## BaAgGa3 (I4mm)
MACE-MPA-0 (machine-learned potential) results
lowest ω$_{opt}$(Γ) (< 0 if imaginary): 59.44 cm^-1

## BeO (P4$_2$/mnm, tetragonal), ε_[110] = -1%, uniaxial
DFT-HSE06 results
volume per atom: 7.0 Å³ per atom
experiment: unstrained BeO (P42/mnm): volume 6.97 Å³/atom (diffraction)

## AtCl3 (Cmc21), +1.8% shear strain between [100] and [001]
rVV10 results
remark: doubtful: it relaxed to a cell whose proportions differ from the given one's by over 8%
E$_{strain}$: 0.139 meV per atom
shearing stress (τ): 0.084 GPa

## TaNb3Ni2 (Amm2)
DFT-r2SCAN results
remark: without LO-TO splitting
ω$_{max}$(Γ): 255 cm^-1

## PdAuIn$_2$ (P$\bar{3}$m1, trigonal), (0001) in-plane biaxial strain of -3%
DFT-r2SCAN results
volume per atom: 20.8 Å³ per atom

## CdIn2SiN4 (I-42m), at 10 GPa
DFT-r2SCAN results
volume per atom: 12.9 Å³ per atom

## Pd$_4$NiAu (P4/mmm, tetragonal)
DFT-HSE06 results
remark: doubtful
magnetic moment: 0.33 μB/atom

## Y$_3$Ir$_2$Pd (P4/mmm, tetragonal)
DFT-PBEsol results
bulk modulus K: 125 GPa

## TaV5Rh2 (P-4m2)
MACE-MPA-0 (machine-learned potential) results
bulk modulus K: 203 GPa

## CuZnI3Br (P1, #1)
HSE06+D3(BJ) results
calculated energy band gap: 0.00 eV

## FeCu$_2$Ga$_4$ (I4/mmm, tetragonal), same cell size and shape as FeCu$_2$Al$_4$
DFT-HSE06 results
remark: doubtful: the cells may be in different spin or electronic states, so their differences needn't come from the stated change
magnetic moment: 0.29 μB/atom

## NaGaIn$_2$Cl$_6$ (R$\bar{3}$, rhombohedral)
DFT-HSE06 results
Debye temperature from elastic constants: 148.7 K

## WPt$_5$ (P$\bar{6}$2m, hexagonal), ε_[1$\bar{1}$00] = +2%, uniaxial
SevenNet-0 (machine-learned potential) results
E$_{strain}$: 2.945 meV per atom
uniaxial tensile stress (negative in compression): 2.754 GPa

## NbRhCo$_2$ (P4/mmm, tetragonal)
SevenNet-l3i5 (machine-learned potential) results
lowest ω$_{opt}$(Γ) (< 0 if imaginary): 40.19 cm^-1

## GeO$_2$ (Pna2$_1$, orthorhombic), ε_[100] = +1%, uniaxial
SevenNet-0 (machine-learned potential) results
volume per atom: 16.4 Å³ per atom
experiment: unstrained GeO2 (P42/mnm): volume 9.26 Å³/atom (diffraction)

## RbBrF2 (P63/mmc), +2% biaxial strain in the (0001) plane
SevenNet-0 (machine-learned potential) results
volume per atom: 28.8 Å³ per atom